Simulation summary

According to GLLB-SC, a two-dimensional structure of β-GaS (2 layers) has a computed band gap of 3.3 eV. Experimentally, GaS (hexagonal layered, P63/mmc) has an optical gap of 3.02 eV (few layers, film, 2 layers, UV-visible absorption spectroscopy).
According to r2SCAN+rVV10, Y2MgGeSb (Pmc2_1) has a computed band gap of 0.0 eV.
At the HSE06@PBE level, HgInAlO4 (Cm) shows a computed band gap of 1.4 eV.
According to LDA, a (11-20)-oriented film of Al2CTe (about 7 Å thick (on the ordered crystal's own axes), with S for the outermost Te) has a computed band gap of 1.0 eV.
At the HSE06@PBE level, the (100) surface of monoclinic GaAlO3 (C2/m) (5.8 Å film) shows a computed band gap of 4.9 eV. When GaAlO3 (alloy, R-3c) is measured, the band gap is 6.45 eV (film, XPS energy-loss onset).
According to RPBE+D3, LiNaO8Cl2 (Amm2) has a computed band gap of 5.6 eV.
According to HSE06, a two-dimensional structure of AlBP2 has a computed band gap of 2.3 eV.
According to PBE0, C (Fd-3m) has a computed band gap of 6.2 eV. As measured, it has a band gap of 5.48 eV (diamond, CVD).
At the mBJ level, BaCaZrTiO6 (F-43m) shows a computed band gap of 3.4 eV.
At the HSE06@PBE level, a (11-20) slab of hexagonal CdTe (9.3 Å film) shows a computed band gap of 2.2 eV. Measurements on CdTe (P63mc) find a band gap of 1.47 eV (film, UV-Vis absorption).
At the revPBE level, corundum-type In2O3 (R-3c) shows a computed band gap of 1.3 eV. Measurements on it find a band gap of 3.0 eV (corundum type, approximate).
At the HSE06@PBE level, In2SeS (R3m) shows a computed band gap of 1.0 eV.